compound	symmetry	system	functional	remark	result	lab value
orthorhombic HfTaTiO<sub>6</sub>	Imm2	-	DFT (PBEsol)	-	V/N 10 Å3/atom	-
trigonal ReSSe	P-3m1	under biaxial strain of +2% in the (0001) plane, other dimensions fixed	r²SCAN+rVV10	-	density of states within about 0.2 eV of the Fermi energy 0.707 states/eV per atom	-
rhombohedral Pb<sub>2</sub>F<sub>3</sub>Cl	R3m	-	r2SCAN meta-GGA	-	electron band mass 0.85 mₑ	-
cubic barium aluminum tantalate (Ba<sub>2</sub>AlTaO<sub>6</sub>)	Fm-3m	-	r2SCAN meta-GGA	-	density 7.577 g cm⁻³; average nearest-neighbor distance 2.147 Å; lattice constant a 7.975 Å; average of the 6 shortest interatomic distances from the Al site 1.974 Å	-
rhombohedral vanadium(III) fluoride (VF<sub>3</sub>)	R-3c	-	DFT-LDA	-	magnetization M 0.5 Bohr magnetons per atom	-
tetragonal perovskite PbVO<sub>3</sub>	-	biaxially strained by -0.8% in the (110) plane	r2SCAN meta-GGA	-	V/N 13 Å3/atom	unstrained PbVO3 (P4mm): volume = 13.45 Å³/atom (90 K, diffraction)
trigonal PbCdSe<sub>2</sub>	P3m1	-	PET-OMat-S (machine-learned potential)	-	ΔE<sub>f</sub> -0.5 eV/atom	-
CsFeBr4	P4/mmm	-	DFT (PBEsol)	-	V/N 34 Å3/atom	CsFeBr4 (Pnma): volume = 36.72 Å³/atom (299 K, diffraction)
cubic Na<sub>2</sub>AgInF<sub>6</sub>	Fm-3m	-	DFT (PBEsol)	-	theoretical minimum direct energy gap 0.807 eV	-
WZ aluminum arsenide	-	-	DFT (PBE)	without LO-TO splitting	maximum zone-center phonon frequency (no LO-TO splitting) 349 cm^-1	AlAs (zinc blende, F-43m): highest zone-centre phonon = 363 cm⁻¹ (Raman)
InTe	Fm-3m	-	PBE+D3	-	density of states within about 0.2 eV of the Fermi energy 0.482 states/eV per atom; mean magnitude of the group velocity on the Fermi surface 9.642 10⁵ m/s	-
ScTaO4	I-4m2	+3% uniaxial strain along [100], other dimensions held	DFT (PBEsol)	-	electron band mass 0.48 mₑ	-
tetragonal Sc<sub>2</sub>YN<sub>3</sub>	I4/mmm	biaxially strained by -0.8% in the (001) plane	DFT-LDA	-	density of states within about 0.2 eV of the Fermi energy 0.030 states/eV per atom	-
orthorhombic CsKCl<sub>2</sub>	Cmcm	-	PET-MAD-S 1.6 (machine-learned potential)	-	V/N 36 Å3/atom	-
aluminum nitride (AlN)	-	2D sheet, +0.8% in-plane biaxial strain	PET-OMat-S (machine-learned potential)	-	lowest zone-center optical phonon frequency (negative if imaginary) 386.2 cm^-1	-
orthorhombic TiNbGa<sub>2</sub>	Pmmm	biaxially strained by -1.5% in the (001) plane	DFT (PBE)	-	V/N 16 Å3/atom	-
tetragonal Hf<sub>3</sub>ZrO<sub>8</sub>	P-4m2	-	DFT (PBEsol)	without LO-TO splitting	maximum zone-center phonon frequency (no LO-TO splitting) 669 cm^-1	-
orthorhombic NiPtGeSi	Pmn2<sub>1</sub>	-	LAK	doubtful: it includes the strain energy of another functional's geometry	ΔE<sub>f</sub> -0.4 eV/atom	-
cubic barium titanium sulfide (BaTiS<sub>3</sub>)	Pm-3m	-	DFT-LDA	-	density of states within about 0.2 eV of the Fermi energy 0.263 states/eV per atom; total energy with respect to the Amm2 structure -1.74 meV/atom	-
monoclinic In<sub>2</sub>Al<sub>3</sub>NAs<sub>4</sub>	Cm	-	r2SCAN meta-GGA	-	theoretical minimum direct energy gap 0.293 eV	-
orthorhombic ScCdInO<sub>4</sub>	Imma	uniaxial [100] strain of +3%	DFT (PBE)	-	theoretical minimum direct energy gap 1.820 eV	-
cubic arsenic (As)	Im-3m	-	AM05	-	V/N 18 Å3/atom	As (R-3m): volume = 21.52 Å³/atom (299 K, diffraction)
orthorhombic NbSn<sub>2</sub>	Fddd	uniaxial [001] strain of +1.2%	r2SCAN meta-GGA	-	density of states within about 0.4 eV of the Fermi energy 0.485 states/eV per atom	-
rhombohedral TaWMoN<sub>3</sub>	R3	biaxially strained by -0.75% in the (0001) plane	r2SCAN meta-GGA	-	lowest zone-center optical phonon frequency (negative if imaginary) 155.7 cm^-1	-